Compound; Space group; Case; Theory; Remark; Result; experiment
Nb4VN5; I4/mmm; +1% biaxial strain in the (100) plane; MACE-MPA-0 (machine-learned potential); -; volume 10.7 Å³ per atom; -
Zr3WRu2Si3; Amm2; -1.5% biaxial strain in the (001) plane; PW91; -; density of states within about 0.2 eV of the Fermi level 0.373 states/eV per atom; -
AgWK2Br6; No. 225; -; DFT-PBE; -; density of states within about 0.2 eV of the Fermi level 1.197 states/eV per atom; -
W3MoSe8; Pmm2; -; PBE+D3(BJ); doubtful; mean electron effective mass 0.69 electron masses; -
LiHgCrF6; P-31c; -; PBE+U; -; "lattice constant a 5.241 Å; lattice constant c 9.941 Å"; -
Li4In2PbSn; R-3m; -; DFT-PBE; -; volume 20.5 Å³ per atom; -
Si7C; P-43m; -; DFT (r2SCAN); -; "density of states within about 0.2 eV of the Fermi level 0.035 states/eV per atom; shear modulus (Hill average) 82.81 GPa; Young's modulus (Hill average) 199.8 GPa; elastic constant C11 198.4 GPa; elastic constant C12 70.94 GPa; elastic constant C44 98.65 GPa"; -
Zr4AgCu; C2/m; +2.25% uniaxial strain along [010]; DFT (r2SCAN); -; "lattice constant a 11.80 Å; lattice constant b 3.322 Å; lattice constant c 6.521 Å; density 7.246 g/cm³; mean distance to the nearest neighbour 2.915 Å; shortest distance from Zr to its first shell of neighbours 2.892 Å"; -
MoRu; P-6m2; -; DFT-PBEsol; -; "lattice constant a 2.739 Å; lattice constant c 4.402 Å; density 11.44 g/cm³; mean distance to the nearest neighbour 2.710 Å; shortest distance from Ru to its first shell of neighbours 2.710 Å; longest distance from Ru to its first shell of neighbours 2.739 Å"; -
Sn2FeCaO6; No. 38; at 8 gigapascals; MACE-MPA-0 (machine-learned potential); -; volume 12.2 Å³ per atom; -
fluorite-type Sn2Pt; No. 225; -; DFT (LDA); doubtful; mean Fermi velocity 8.826 10⁵ m/s; -
SnSiSe4; No. 65; -; DFT-PBE; -; formation energy -0.08 eV per atom; -
Ga3Cd5; No. 166; -; rSCAN; doubtful; density of states at the Fermi level 0.268 states/eV per atom; -
Ge5Si3; Cm; -1.5% biaxial strain in the (001) plane; DFT-PBE; -; "longest distance from Ge to its first shell of neighbours 2.480 Å; strain normal to the (001) plane 0.789 %"; -
Ag2Cu2Al; R3m; -0.8% biaxial strain in the (0001) plane; DFT-PBEsol; -; "lattice constant a 2.758 Å; lattice constant c 32.47 Å; density 8.614 g/cm³; mean distance to the nearest neighbour 2.605 Å; shortest distance from Cu to its first shell of neighbours 2.508 Å; longest distance from Cu to its first shell of neighbours 2.758 Å"; -
RbCs2I3; No. 139; -; DFT-PBE; -; volume 58.1 Å³ per atom; -
cubic Laves phase Pd2Sr; No. 227; -; AM05; -; "Poisson's ratio (Hill average) 0.324; longitudinal speed of sound in a polycrystal 4.171 km/s; transverse speed of sound in a polycrystal 2.130 km/s; elastic Debye temperature 264.0 K"; -
PtHfS4; No. 10; (001) in-plane biaxial strain of +1.6%, no out-of-plane cell relaxation; PBE+D3(BJ); doubtful: the k-points may have missed a band edge, or a crossing of bands; mean electron effective mass 0.46 electron masses; -
CrAgLiF6; No. 163; -; PBE+U; -; volume 12.8 Å³ per atom; -
Te; Pm-3m; started as R-3m; LDA (VWN); -; calculated band gap 0.00 eV; Te (P3121): band gap 0.34 eV (bulk)
VRu2YO7; No. 15; -; DFT (r2SCAN); -; net magnetic moment 0.00 μB per atom; -
SnPbSTe; No. 160; at 0.5 gigapascals; DFT-PBE; without LO-TO splitting; highest zone-center phonon frequency 160 cm⁻¹; -
Sn2PbBaO6; No. 123; -0.8% (001) biaxial strain; DFT-PBE; doubtful; hole mass (harmonic mean over directions) 1.458 m_e; -
InBN2; No. 156; lattice fixed to that of GaBN2; DFT (LDA); -; mean electron effective mass 0.33 electron masses; -
Ga2ZnSe2Te2; No. 5; -; DFT-PBEsol; -; mean electron effective mass 0.19 electron masses; -
ZnSnSe2; No. 140; -; DFT (LDA); -; volume 20.6 Å³ per atom; -
rhombohedral NbKO3; -; at 4 gigapascals; DFT-PBEsol; -; "lattice constant a 5.609 Å; lattice constant c 6.880 Å; density 4.784 g/cm³; mean distance to the nearest neighbour 2.075 Å; shortest distance from Nb to its first shell of neighbours 1.908 Å; longest distance from Nb to its first shell of neighbours 2.067 Å"; NbKO3 (rhombic, Amm2) at ambient pressure: density 4.64 g/cm³
SnSi5C6; P3m1; +2.4% uniaxial strain along [0001]; DFT-PBE; -; "hole mass (harmonic mean over directions) 0.590 m_e; energy relative to the unstrained cell 9.253 meV/atom; uniaxial stress, positive in tension 10.72 GPa"; -
TiMoSe2S2; P-6m2; -; PBE+D3(BJ); -; "lattice constant a 3.273 Å; lattice constant c 12.29 Å; density 5.330 g/cm³; mean distance to the nearest neighbour 2.474 Å; shortest distance from Se to its first shell of neighbours 2.521 Å; longest distance from Se to its first shell of neighbours 2.521 Å"; -
MnFCl; F-43m; -; DFT-PBE; not the ground state; "elastic constant C11 145.5 GPa; elastic constant C12 32.45 GPa; elastic constant C44 -154.1 GPa; largest spin moment on one atom 4.443 μB"; -
AlB2; No. 191; -; PET-OMAD-S (machine-learned potential); without LO-TO splitting; highest zone-center phonon frequency 938 cm⁻¹; highest zone-centre phonon 980 cm⁻¹ (hexagonal AlB2-type, Raman scattering)
Nb2HfSnS8; No. 156; -; r2SCAN+D3(BJ)-ATM; -; volume 21.2 Å³ per atom; -